DFT results

- Ca4BiS2Br (I4/mmm): MACE-MPA-0 (machine-learned potential) heat of formation -1.66 eV/atom
- 3R-WSe2 (R3m): GFN1-xTB (tight binding) (remark: doubtful: it relaxed to a cell whose proportions differ from the given one's by over 8%) cell volume per atom 18.7 Å³/atom; vs experimental value: WSe2 (P63/mmc): volume 20.26 Å³/atom (diffraction)
- Ni5SbTe2 (I4/mmm), at 2 GPa: DFT-HSE06 DOS near EF (about ±0.2 eV) 0.388 states/eV per atom
- Ta3Ti3CN2 (P3m1): r²SCAN+SOC cell volume per atom 13.0 Å³/atom
- tetragonal SiC (P4_2/mnm), (001) plane strained biaxially by -1.6%: r²SCANh calculated band-gap energy 3.02 eV; vs experimental value: unstrained SiC (6H, P63mc): band gap 3.0 eV (indirect)
- InAlB2N4 (Pm): SevenNet-0 (machine-learned potential) (remark: without LO-TO splitting) highest phonon wavenumber at q = 0 (without LO–TO splitting) 1009 cm^-1
- AgTaO3 (C2/m), +1.6% biaxial strain in the (010) plane, other dimensions held: HISS calculated direct band gap 3.921 eV
- hexagonal AlV4C2P (P-6m2): DFT-HSE06 calculated band-gap energy 0.00 eV